DFT results

formula  symmetry  case  experiment  theory  remark  result
Sn3Zn2CdS3Se3  Cm  -  -  PBEsol  -  enthalpy of formation -0.42 eV atom⁻¹
Ag2CuSbTe4  I-4  -  -  r2SCAN  -  density 6.044 g/cm3; average nearest-neighbour interatomic distance 2.644 Å; length of lattice vector a 6.382 Å; c-axis length 12.29 Å; average Sb-site bond length (4 nearest neighbors) 2.811 Å
ordered AgAlS1.5Te0.5  C2  uniaxial strain ε = +0.8% along [001]  -  PBE0  -  calculated E_gap 3.28 eV
ScGeIO6  P312  constrained to the ScPbIO6 lattice  -  r2SCAN  -  reflectivity at 589 nm 15.64 %; index of refraction n for 589 nm light 2.309; k at 193 nm 1.063
ordered Hf0.5Ti0.5AuCuIn  I-4  -  -  r2SCAN  -  cell volume per atom 17.6 Å³/atom
Au2Ag6As  Immm  -  -  r²SCAN+SOC  -  N(E) within ~0.2 eV of EF 0.284 states/eV per atom
intermetallic Pu3Al  P4mm  -  -  PBEsol  -  N(E) within ~0.4 eV of EF 2.464 states/eV per atom; largest local spin magnetic moment μ_spin 3.557 μ_B
Ag2HgSnSTe3  Cm  -  -  GW (G0W0 from r²SCAN)  doubtful  calculated E_gap 0.20 eV
MnRhTe  F-43m  -  -  SevenNet-l3i5 (machine-learned potential)  -  cell volume per atom 19.6 Å³/atom
zirconium manganese germanide (ZrMnGe)  I4/mmm  -  -  BEEF-vdW  -  cell volume per atom 16.6 Å³/atom
intermetallic MnFe4Pd2Ni  P4/mmm  uniaxial [100] strain of +2.4%, laterally clamped  -  MGGAC  -  N(E) within ~0.2 eV of EF 0.666 states/eV per atom; spin polarization near EF -61.55 %; largest local spin magnetic moment μ_spin 3.675 μ_B
barium tungsten gold oxide (Ba2WAuO6)  C2/m  -  -  r2SCAN  -  average Au-site bond length (4 nearest neighbors) 2.136 Å
Re2Pt2Se5Te3  P3m1  -  -  r²SCAN+SOC  -  N(E) within ~0.4 eV of EF 0.412 states/eV per atom; maximum absolute local orbital moment 0.036 μ_B
Ga6AlPSb6  Imm2  -  -  B3LYP+SOC  -  calculated Eg (direct) 0.939 eV
ordered W0.25Mo0.75S1.5Se0.5  Imm2  shear strain of +3.6% between the [001] and [100] directions  -  GFN1-xTB (tight binding)  doubtful: it relaxed to a cell whose proportions differ from the given one's by over 8%  calculated Eg (direct) 0.832 eV
ordered Zn0.875Hg0.125Se0.875Te0.125  P3m1  -  -  revPBE0  -  calculated E_gap 1.87 eV
CdCu2O3  Pmmn  -  -  PBEsol  -  density 6.775 g/cm3; average nearest-neighbour interatomic distance 1.936 Å; length of lattice vector a 3.970 Å; b-axis length 9.796 Å; c-axis length 3.623 Å; average Cd-site bond length (8 nearest neighbors) 2.554 Å
intermetallic LaAuIn5  P4/mmm  -  -  HSE06  without LO-TO splitting  ω_max(Γ) 149 cm-1
B8 barium oxide  -  at 8 GPa  BaO (NaCl type, Fm-3m) at ambient pressure: smallest direct gap = 3.98 eV (single crystal, 2 K, direct gap at X point)  DD-PBE0  -  calculated Eg (direct) 4.176 eV
V3Se2Te4  P-6m2  -  -  HSE06  -  net spin moment 0.34 μB per atom
Fr2KAlCl6  Fm-3m  -  -  SCAN  -  cell volume per atom 30.2 Å³/atom
SrPd5Ga2  Immm  +1.2% biaxial strain in the (100) plane  -  HSE06  -  cell volume per atom 18.2 Å³/atom
hcp nickel  -  uniaxial strain ε = +1.5% along [0001]  -  PBEsol  -  average transverse strain -0.384 %
L12 VPd3  -  +0.5% (001) biaxial strain  unstrained VPd3 (I4/mmm): volume = 14.34 Å³/atom (diffraction)  MACE-MPA-0 (machine-learned potential)  -  cell volume per atom 15.0 Å³/atom